{"formula": "trigonal TaFeCSe2", "sg": "P3m1", "xc": "DFT-LDA", "computed band gap [eV]": 0.00}
{"formula": "Sc4TiO8", "sg": "C2/m", "case": "+0.75% biaxial strain in the (010) plane", "xc": "HSE06 hybrid DFT", "computed band gap [eV]": 4.49}
{"formula": "rhombohedral Ir4As4TeSe3", "sg": "R3", "xc": "optB88-vdW", "computed band gap [eV]": 1.07}
{"formula": "tetragonal Ru2Sc3Si", "sg": "P4/mmm", "xc": "HSE06 hybrid DFT", "computed band gap [eV]": 0.00}
{"formula": "tetragonal GaNi2Co", "sg": "P4/mmm", "case": "uniaxial [001] strain of -3%, laterally clamped", "xc": "OFR2", "computed band gap [eV]": 0.00}
{"formula": "cubic ZnBe3Se4", "sg": "P-43m", "case": "(110) in-plane biaxial strain of +1.5%, no out-of-plane cell relaxation", "xc": "mTASK", "computed band gap [eV]": 4.36}
{"formula": "trigonal K2CsI3", "sg": "P-3m1", "xc": "DD-r²SCANH+SOC", "computed band gap [eV]": 6.21}
{"formula": "rhombohedral Na2GeTeO6", "sg": "R-3", "case": "same cell size and shape as Na2TiTeO6", "xc": "CAM-B3LYP+SOC", "computed band gap [eV]": 4.93}
{"formula": "rhombohedral BiGaMg2O6", "sg": "R3", "case": "-3% (10-10) biaxial strain", "xc": "PBEsol0", "computed band gap [eV]": 3.88}
{"formula": "trigonal Zn2HgCd5S8", "sg": "P3m1", "xc": "r2SCAN meta-GGA", "computed band gap [eV]": 1.12}
{"formula": "RbTlPdF3Br", "sg": "Pm", "xc": "mBEEF", "computed band gap [eV]": 1.94}
{"formula": "Zr3ZnC", "sg": "Pm-3m", "xc": "r²SCAN+rVV10", "computed band gap [eV]": 0.00}
{"formula": "tetragonal ZrSc3As2", "sg": "P-4m2", "case": "same cell size and shape as Sc3ZrSb2", "xc": "r2SCAN meta-GGA", "computed band gap [eV]": 0.00}
{"formula": "monoclinic BiSeI", "sg": "C2/m", "lab value": "BiSeI (Pnma): band gap 1.29 eV (powder, diffuse reflectance)", "xc": "RS-DDH", "computed band gap [eV]": 1.90}
{"formula": "LiAgPb2Br6", "sg": "R3", "case": "on the lattice of LiAgPb2Cl6", "xc": "HSE06 hybrid DFT", "computed band gap [eV]": 3.84}
{"formula": "monoclinic Ge2Te2SSe", "sg": "Cm", "xc": "HSE06+D3(BJ)", "remark": "doubtful", "computed band gap [eV]": 0.85}